Formula, Space group, Case, Theory, Remark, Result, measured
PtS2, Pbca, -, hybrid DFT (HSE06), -, computed band gap 1.97 eV, "PtS2 (P-3m1): band gap = 0.7 eV (powder, quoted from Hulliger)"
AgCuIn2Se8Sn2, "Imm2, #44", -, DFT (PBEsol), -, computed band gap 0.00 eV, -
dittmarite-type CoH2KO5P, -, "point defect As_{P}, 1 in 4", PBEsol+DMFT, -, largest lasting moment of a d shell in the paramagnet 2.885 μB; largest instantaneous moment of a d shell 2.905 μB, -
Fe4Ni7Pd, "P-1, #2", -, DFT (r2SCAN), -, density of states within about 0.4 eV of the Fermi level 0.779 states/eV per atom; spin polarisation near the Fermi level -64.82 %; largest spin moment on one atom 3.102 μB, -
Al3CoNi2Ru2, "R3m, #160", "(11-20)-oriented surface, 4.1 Å film", DFT (r2SCAN), -, surface energy 2.18 J/m2, -
gamma-MnO2, "C2/m, #12", "(001)-oriented surface, 15.0 Å film", DFT (PBEsol), not the ground state, largest spin moment on one atom 2.588 μB, -
Au2CuSc3, "P-3m1, #164", -, DFT (r2SCAN), -, energy of formation -0.68 eV/atom, -
RbMgBO3, P213, "neutral B interstitial, 24-atom cell", DFT (r2SCAN), -, net spin moment of the cell 1 μB; largest spin moment on one atom 0.122 μB; median energy of the optical transitions 11.80 eV, -
Mo3Se3Te5V, "P3m1, #156", "point defect Al_{Mo} (site 2 of 3), 1 in 9", optB88-vdW, doubtful: it includes the strain energy of another functional's geometry, substitution energy 1.52 eV, -
InNi3, "I4/mmm, #139", "(100)-oriented surface, 3.8 Å film", vdW-DF-C09, doubtful: it includes the strain energy of another functional's geometry, surface energy 2.06 J/m2, -
Ge2IrNi2Ti, "P4mm, #99", -, PBEsol+DMFT, -, computed band gap 0.00 eV, -
CoNb2Si2, "C2/m, #12", "point defect Pt_{Co}, 1 in 6", DFT (r2SCAN), -, substitution energy -0.11 eV, -